MACE-MPA-0 (machine-learned potential) predicts that Au2CdSiSe4 [I-4, #82] (remark: without LO-TO splitting) has a highest Γ-point phonon frequency of 330 cm-1.
PET-OMAD-S (machine-learned potential) gives ordered Sn0.375Si0.625 [Amm2, #38] (remark: without LO-TO splitting) a highest Γ-point phonon frequency of 438 cm-1.
GGA-PBEsol gives hexagonal Na3Sb [P63/mmc, #194] (+2.4% equibiaxial strain in (11-20), other strain components zero) (remark: without LO-TO splitting) a highest Γ-point phonon frequency of 191 cm-1.
SevenNet-l3i5 (machine-learned potential) predicts that BaCaSn2O6 [P4/mmm] (remark: without LO-TO splitting) has a highest Γ-point phonon frequency of 752 cm-1.
GGA-PBEsol predicts that hexagonal CsCdBr3 (remark: without LO-TO splitting) has a highest Γ-point phonon frequency of 182 cm-1.
MACE-MPA-0+D3(BJ) (machine-learned potential) predicts that CsSnI2Br [P4/mmm, #123] (ε_biax = +1.6% in the (001) plane) (remark: without LO-TO splitting) has a highest Γ-point phonon frequency of 55 cm-1.
MACE-MPA-0 (machine-learned potential) gives a free-standing 2D crystal of CoCl2 (+2.4% in-plane biaxial strain) (remark: without LO-TO splitting) a highest Γ-point phonon frequency of 218 cm-1.
SevenNet-l3i5 (machine-learned potential) predicts that Fe4Co3 [R3, #146] (remark: without LO-TO splitting) has a highest Γ-point phonon frequency of 264 cm-1.
SevenNet-l3i5+D3(BJ) (machine-learned potential) predicts that cubic InP [F-43m, #216] (ε_biax = -1.2% in the (001) plane) (remark: without LO-TO splitting) has a highest Γ-point phonon frequency of 340 cm-1. When unstrained InP (zinc blende, F-43m) is measured, the highest zone-centre phonon is 305 cm⁻¹ (single crystal, 300 K, Raman scattering).
PET-MAD-S 1.6 (machine-learned potential) gives a free-standing 2D crystal of ordered W0.5Mo0.5Se2 (remark: without LO-TO splitting) a highest Γ-point phonon frequency of 338 cm-1.
GGA-PBE gives skutterudite NiSb3 (lattice parameters set to RhSb3 values) (remark: without LO-TO splitting) a highest Γ-point phonon frequency of 194 cm-1.
GGA-PBEsol gives Ni3Sb [Pm-3m, #221] (remark: without LO-TO splitting) a highest Γ-point phonon frequency of 275 cm-1.
PET-OMAD-S (machine-learned potential) predicts that YPb2TaO6 [Amm2, #38] ([010] axis strained uniaxially by +4.5%) (remark: without LO-TO splitting) has a highest Γ-point phonon frequency of 780 cm-1.
PET-OMAD-S (machine-learned potential) predicts that Sn2HfGeP4 [Cm, #8] (remark: without LO-TO splitting) has a highest Γ-point phonon frequency of 404 cm-1.
rSCAN gives HfNiSi [F-43m] (-2.25% biaxial strain in the (001) plane) (remark: without LO-TO splitting) a highest Γ-point phonon frequency of 340 cm-1.
PET-OMat-S (machine-learned potential) predicts that Co6Cu [P-3m1] (remark: without LO-TO splitting) has a highest Γ-point phonon frequency of 294 cm-1.
Tersoff (force field) gives Ge2Si [C2/m, #12] (remark: without LO-TO splitting) a highest Γ-point phonon frequency of 498 cm-1.
PET-OMAD-S (machine-learned potential) gives ZrTaTi2Si4 [Cmmm, #65] (remark: without LO-TO splitting) a highest Γ-point phonon frequency of 378 cm-1.
GGA-PBE gives AlCu [Pm-3m] (remark: without LO-TO splitting) a highest Γ-point phonon frequency of 242 cm-1.
GGA-PBEsol gives wurtzite InAs [P63mc, #186] (ε_biax = +2% in the (0001) plane) (remark: without LO-TO splitting) a highest Γ-point phonon frequency of 201 cm-1. Experiment gives InAs (P63mc) a highest zone-centre phonon of 217.2 cm⁻¹ (nanostructure, 78 K, Raman scattering).
GGA-PBEsol gives cubic LaAlO3 (remark: without LO-TO splitting) a highest Γ-point phonon frequency of 693 cm-1.
GFN1-xTB (tight binding) gives a free-standing 2D crystal of WS2 (+0.8% in-plane uniaxial strain perpendicular to the shortest lattice vector) (remark: without LO-TO splitting) a highest Γ-point phonon frequency of 448 cm-1.
PET-OMat-S (machine-learned potential) gives Sc5Al2N7 [C2/m] (remark: without LO-TO splitting) a highest Γ-point phonon frequency of 685 cm-1.
r²SCAN+D3(BJ) gives ordered ZnS0.5Se0.5 [P3m1, #156] (remark: without LO-TO splitting) a highest Γ-point phonon frequency of 339 cm-1.
PBE+D3(BJ) gives 1T-HfS2 (ε_biax = -2% in the (0001) plane) (remark: without LO-TO splitting) a highest Γ-point phonon frequency of 344 cm-1. Experimentally, unstrained HfS2 (P-3m1) has a highest zone-centre phonon of 338 cm⁻¹ (Raman at room temperature).
DFT-LDA gives AlSb [F-43m] (-3.6% biaxial strain in the (001) plane) (remark: without LO-TO splitting) a highest Γ-point phonon frequency of 334 cm-1. Measurements on unstrained AlSb (F-43m) find a highest zone-centre phonon of 319 cm⁻¹ (infrared reststrahlen reflectivity).
GGA-PBE predicts that ordered Sn0.25Si0.25Ge0.5 [P-4m2, #115] (remark: without LO-TO splitting) has a highest Γ-point phonon frequency of 348 cm-1.
PET-MAD-S 1.6+D3(BJ) (machine-learned potential) predicts that SnO2 [P42/nmc, #137] (remark: without LO-TO splitting) has a highest Γ-point phonon frequency of 747 cm-1. As measured, SnO2 (rutile, P42/mnm) has a highest zone-centre phonon of 779.2 cm⁻¹ (powder, Raman).
r2SCAN meta-GGA gives θ-TaN (remark: without LO-TO splitting) a highest Γ-point phonon frequency of 548 cm-1.
vdW-DF-cx predicts that MoRu [P-6m2, #187] (at a pressure of 7.5 GPa) (remark: without LO-TO splitting) has a highest Γ-point phonon frequency of 188 cm-1.
CHGNet 0.3.0 (machine-learned potential) predicts that a sheet of PbI2 (+2% biaxial strain in its plane) (remark: without LO-TO splitting) has a highest Γ-point phonon frequency of 64 cm-1.
PET-OMAD-S (machine-learned potential) predicts that ordered InP0.5As0.5 [P-4m2, #115] ([001] axis strained uniaxially by +3%) (remark: without LO-TO splitting) has a highest Γ-point phonon frequency of 293 cm-1.